DFT results

With PBEsol, we obtain for Ga2NiRu (space group P4/mmm, No. 123) (+4.5% shear strain between [100] and [001]) a density of states at the Fermi level of 0.338 states/eV per atom and a mean Fermi velocity of 5.512 10⁵ m/s.

With PBEsol, we obtain for FeHgBa2S4 (space group P4/mmm, No. 123) (-0.5% biaxial strain in the (110) plane) a density of states at the Fermi level of 0.307 states/eV per atom, a spin polarisation near the Fermi level of -74.74 %, a largest spin moment on one atom of 2.711 μB, an energy relative to the unstrained cell of 0.342 meV/atom and a mean in-plane stress, positive in tension of -0.378 GPa.

With PBE, we obtain for In2Ni3LiMg2 (space group P-4m2, No. 115) a density of states at the Fermi level of 0.488 states/eV per atom.

Calculations on CuNiV (space group Imm2, No. 44) with r2SCAN yield a density of states at the Fermi level of 0.608 states/eV per atom and a mean Fermi velocity of 3.900 10⁵ m/s.

Calculations on InAgPdCo (space group F-43m, No. 216) (at 4 GPa) with r²SCAN+rVV10 yield a density of states at the Fermi level of 0.627 states/eV per atom, a mean Fermi velocity of 5.379 10⁵ m/s, a spin polarisation near the Fermi level of -54.38 % and a largest spin moment on one atom of 2.029 μB.

With PBE, we obtain for FeB-type HfSi a density of states at the Fermi level of 0.197 states/eV per atom.

Calculations on Si4Ge3C (space group P-43m, No. 215) (-1.5% uniaxial strain along [111], other dimensions held) with PBEsol yield a density of states at the Fermi level of 0.056 states/eV per atom.

Calculations on MnZrBa2O6 (space group P4/mmm, No. 123) with AM05 (remark: not the ground state) yield a density of states at the Fermi level of 0.169 states/eV per atom, a spin polarisation near the Fermi level of 99.99 % and a largest spin moment on one atom of 2.779 μB.

With r2SCAN, we obtain for W3Ti3SiGe2 (space group P-62m, No. 189) a density of states at the Fermi level of 0.772 states/eV per atom.

Calculations on Sr2ZrRuO6 (space group P4/mmm) with r2SCAN yield a density of states at the Fermi level of 0.243 states/eV per atom, a spin polarisation near the Fermi level of -90.17 % and a largest spin moment on one atom of 1.186 μB.

Calculations on Ni2Ag3Cu2Ga (space group Pmmm) with LDA yield a density of states at the Fermi level of 0.312 states/eV per atom.

Calculations on NaCl-type CuO (at 16 GPa) with WC yield a density of states at the Fermi level of 0.661 states/eV per atom and a mean Fermi velocity of 5.004 10⁵ m/s.

Calculations on TiHfGe2 (space group P-6m2) with LDA yield a density of states at the Fermi level of 0.787 states/eV per atom and a mean Fermi velocity of 3.918 10⁵ m/s.

With PBE, we obtain for NbZr2C3 (space group P-3m1, No. 164) a density of states at the Fermi level of 0.285 states/eV per atom.

Calculations on WSi2 (space group Fm-3m) with PBEsol (remark: doubtful) yield a density of states at the Fermi level of 0.725 states/eV per atom.

With PBEsol, we obtain for Ag5As (space group R32, No. 155) a density of states at the Fermi level of 0.261 states/eV per atom.

With PBE, we obtain for TiNbO4 (space group Cmmm) a density of states at the Fermi level of 0.639 states/eV per atom.

Calculations on Zn2Ta (space group Fd-3m, No. 227) (on the lattice of HfZn2) with LDA yield a density of states at the Fermi level of 0.469 states/eV per atom.

With PBEsol, we obtain for InGaN2 (space group P4/mmm, No. 123) (on the lattice of ScInN2) a density of states at the Fermi level of 0.181 states/eV per atom, a mean Fermi velocity of 2.786 10⁵ m/s, a shear modulus (Hill average) of 88.37 GPa, a Young's modulus (Hill average) of 218.9 GPa, an elastic constant C11 of 298.0 GPa and an elastic constant C12 of 25.70 GPa.

Calculations on Ga2La (space group P6/mmm, No. 191) with PBEsol yield a density of states at the Fermi level of 0.518 states/eV per atom and a mean Fermi velocity of 4.839 10⁵ m/s.

Calculations on WMoSb2 (space group P-3m1, No. 164) with r2SCAN (remark: doubtful) yield a density of states at the Fermi level of 0.310 states/eV per atom and a mean Fermi velocity of 4.010 10⁵ m/s.

With PBEsol, we obtain for Fe3Mn2 (space group C2/m, No. 12) a density of states at the Fermi level of 1.467 states/eV per atom, a spin polarisation near the Fermi level of 60.50 % and a largest spin moment on one atom of 2.118 μB.

Calculations on Co2PdPtSi4 (space group Pm, No. 6) (-3% uniaxial strain along [010], other dimensions held) with PBEsol yield a density of states at the Fermi level of 0.284 states/eV per atom.

With PBE, we obtain for ReMoTe4 (space group P-6m2, No. 187) (remark: doubtful: the k-mesh, or the interpolation on it, may be too coarse) a density of states at the Fermi level of 0.615 states/eV per atom and a spin polarisation near the Fermi level of 36.61 %.

Calculations on Ge2InGaTe5 (space group P3m1, No. 156) with r2SCAN yield a density of states at the Fermi level of 0.354 states/eV per atom.

With PBE, we obtain for BC2O (space group P222_1, No. 17) (on the lattice of BC2N) a density of states at the Fermi level of 0.220 states/eV per atom.

Calculations on ZrNbBa2O6 (space group P4/mmm, No. 123) with SCAN yield a density of states at the Fermi level of 0.228 states/eV per atom.

With PBE+rVV10L, we obtain for a 2D sheet of Ni2CuI6 (remark: doubtful) a density of states at the Fermi level of 0.596 states/eV per atom and a spin polarisation near the Fermi level of 53.92 %.

With r2SCAN, we obtain for bcc Mo a density of states at the Fermi level of 0.545 states/eV per atom, a mean Fermi velocity of 8.522 10⁵ m/s, a shear modulus (Hill average) of 128.2 GPa, a Young's modulus (Hill average) of 332.9 GPa, an elastic constant C11 of 497.0 GPa and an elastic constant C12 of 164.1 GPa. As measured, Mo (Im-3m) has a shear modulus of 117 GPa (297 K), a Young's modulus of 320 GPa (fiber), a C11 of 460 GPa (bcc) and a C12 of 163 GPa (body-centered cubic, quoted earlier experiment).

With PBE, we obtain for Ba2HfNbO6 (space group P4/mmm) a density of states at the Fermi level of 0.242 states/eV per atom, a shear modulus (Hill average) of 95.49 GPa, a Young's modulus (Hill average) of 239.1 GPa, an elastic constant C11 of 310.8 GPa, an elastic constant C12 of 86.38 GPa and an elastic constant C13 of 89.19 GPa.

Calculations on RuSi2 (space group Fm-3m, No. 225) with LDA yield a density of states at the Fermi level of 0.914 states/eV per atom.

With PBEsol, we obtain for VLu (space group R-3m, No. 166) (on the lattice of ScV) (remark: doubtful) a density of states at the Fermi level of 1.325 states/eV per atom and a mean Fermi velocity of 3.817 10⁵ m/s.